Calculated properties

PBE run on rhombohedral Al₂NP (R3m), (11-20)-oriented surface, 3.5 Å thick film finished: calculated Eg^dir = 2.831 eV
PBE run on orthorhombic NaLiH₄N₂ (Fdd2), (010)-oriented surface, 10.5 Å thick film finished: calculated Eg^dir = 2.352 eV
HSE06 run on TlInS2-II (R-3m) finished: calculated Eg^dir = 1.755 eV [observed: TlInS2 (layered, C2/c): smallest direct gap = 2.58 eV (10 K, absorption and reflection spectroscopy)]
PBE+D3(BJ) run on Bi2OS2 (P4/nmm) finished: calculated Eg^dir = 0.892 eV [observed: optical gap = 0.99 eV (from a Tauc plot that assumes a direct transition, at an unstated temperature, by diffuse reflectance, on a powder)]
PBE0@PBE run on orthorhombic GaAl₂AsSb₂ (Imm2), (010)-oriented surface, 19.1 Å thick film finished: calculated Eg^dir = 1.962 eV
MS2 run on alpha-tin(II) selenide (Pnma), ultrathin sheet, 3-layer finished: calculated Eg^dir = 0.994 eV [observed: bulk SnSe (orthorhombic (GeS-type, Pnma)): smallest direct gap = 1.07 eV (single crystal, 20 K, photoreflectance)]
r²SCAN run on hexagonal ZrSiC₂ (P6₃mc), (10-10)-oriented surface, 14.2 Å thick film finished: calculated Eg^dir = 0.403 eV
optB86b-vdW run on trigonal SnGeSi (P3m1), (11-20)-oriented surface, film thickness: 8.3 Å, termination: H finished: calculated Eg^dir = 1.136 eV
rev-vdW-DF2 run on ZnO, (100) film, about 11 Å thick finished: calculated Eg^dir = 1.012 eV
HSE06@PBE run on Sr2MgB2O6 (C2/m), (100) surface, 8.0 Å film finished: calculated Eg^dir = 4.771 eV [observed: bulk Sr2MgB2O6 (C2/m): optical gap = 7.21 eV (single crystal, UV cut-off edge in transmission)]
PBE+D3 run on tetragonal Ga₂AlP₃ (I-4m2), (100)-oriented surface, 3.9 Å thick film finished: calculated Eg^dir = 2.118 eV
GLLB-SC run on β-silicon nitride finished: calculated Eg^dir = 7.445 eV [observed: Si3N4 (cubic spinel, Fd-3m): band gap = 4.8 eV (powder, soft X-ray absorption and emission spectroscopy)]
HSE06 run on monoclinic arsenic(III) selenide (P2₁/c), ultrathin sheet, 2-layer finished: calculated Eg^dir = 2.041 eV [observed: bulk As2Se3 (phase not stated): smallest direct gap = 2.0 eV (single crystal, 300 K, optical absorption)]
HSE06@PBE run on trigonal Al₃P₂As (P3m1), (11-20)-oriented surface, 9.8 Å thick film finished: calculated Eg^dir = 1.738 eV
HSE03 run on tetragonal CaBiS₂F (P4/nmm) finished: calculated Eg^dir = 1.081 eV
HSE06 run on tetragonal K₂BrI (P4/mmm), (110)-oriented surface, 14.8 Å thick film finished: calculated Eg^dir = 4.300 eV
HSE06@PBE run on orthorhombic LiC (Immm), (100)-oriented surface, 5.4 Å thick film finished: calculated Eg^dir = 4.641 eV
PBE run on orthorhombic CuBiSCl₂ (Cmcm), (100)-oriented surface, 8.0 Å thick film finished: calculated Eg^dir = 0.921 eV [observed: bulk CuBiSCl2 (Cmcm): band gap = 1.44 eV (polycrystal, optical transmission)]
PBE+D3(BJ) run on hexagonal WSeTe (P6₃mc), ultrathin sheet, 1 monolayer finished: calculated Eg^dir = 1.498 eV
PBEsol run on NaCl-type sodium iodide finished: calculated Eg^dir = 3.606 eV [observed: band gap = 5.89 eV]
PBE0@PBE run on orthorhombic lead difluoride, (010)-oriented surface, 5.8 Å thick film finished: calculated Eg^dir = 6.494 eV [observed: bulk PbF2 (cubic, Fm-3m): band gap = 5.0 eV]
PBEsol run on Pb4SnSe5 (I4/mmm), (100) surface, 8.6 Å film finished: calculated Eg^dir = 0.791 eV
HSE06@PBE run on monoclinic lead selenite (P2₁/m) finished: calculated Eg^dir = 3.946 eV [observed: band gap = 3.17 eV]
HSE06@PBE run on rhombohedral K₄SeTe (R-3m), (11-20)-oriented surface, 8.3 Å thick film finished: calculated Eg^dir = 2.396 eV